compound	symmetry	system	method	remark	result	experimental value
Ca1 Cd1 F4	P4/mmm	ε_biax = +1.6% in the (100) plane	MS2	-	theoretical smallest valence-to-conduction band gap at the same k-point 4.445 eV	-
CdZnTe2	R3m	-3.6% biaxial strain in the (0001) plane, other dimensions held	DFT-PBE	without LO-TO splitting	highest Γ-point phonon frequency 180 cm⁻¹	-
zircon-type lutetium phosphate	I4_1/amd	-	r2SCAN+rVV10	-	effective mass of electrons 0.47 m0	-
Ti4CrN5	I4/m	-	DFT-HSE06	-	theoretical energy gap 0.00 eV	-
tungsten sulfoselenide	Cm	-	HSE06@PBE	-	theoretical energy gap 1.36 eV	WSeS (P3m1): optical gap 1.84 eV (film, 1 layer, photoluminescence band centre)
Ag1 Al1 Cu2	Fm-3m	-	DFT-PBEsol	-	cell volume per atom 13.5 Å3/atom	-
As3 Bi1 Fe4 Li4	P4mm	-	MACE-MPA-0 (machine-learned potential)	without LO-TO splitting	highest Γ-point phonon frequency 382 cm⁻¹	-
Li1 Na1 Ni2 O4	C2/m	ε_biax = -2% in the (001) plane	PET-OMat-S (machine-learned potential)	-	cell volume per atom 9.2 Å3/atom	-
Ru1 Sc1	Pm-3m	fixed TiRu cell	DFT-PBE	-	N(E) within ~0.2 eV of EF 0.682 states/eV per atom; Fermi velocity averaged over the Fermi surface 6.402 10⁵ m/s	-
Mg6 S7 Zn1	R-3m	-	DFT-PBEsol	-	effective mass of electrons 0.40 m0	-
KMgSb	P4/nmm	-4.5% biaxial strain in the (001) plane, other dimensions held	rSCAN	-	effective mass of electrons 0.35 m0	-
mercury thiogallate	Aem2	-	DFT-HSE06	-	theoretical energy gap 2.12 eV	HgGa2S4 (I-4): band gap 2.84 eV (single crystal, photoelectric measurements)
nickel	Fm-3m	ferromagnetic configuration	DFT-PBE	doubtful: the average over energy may be far from the value at the Fermi level itself, and can even change the other way	N(E) within ~0.4 eV of EF 1.530 states/eV per atom; near-EF spin polarization -69.75 %	-
Al1 Cd1 Cu1 Fe1	P4mm	at p = 8 GPa	DFT-PBE	-	N(E) within ~0.2 eV of EF 0.595 states/eV per atom; Fermi velocity averaged over the Fermi surface 3.323 10⁵ m/s; near-EF spin polarization -45.35 %; largest atomic spin magnetic moment 2.188 μ_B	-
Al1 B1 P2	P-4m2	-	DFT (LDA)	-	bulk modulus B0 118 GPa	-
C5 Si3 V2	P3m1	-	MACE-MPA-0 (machine-learned potential)	without LO-TO splitting	highest Γ-point phonon frequency 728 cm⁻¹	-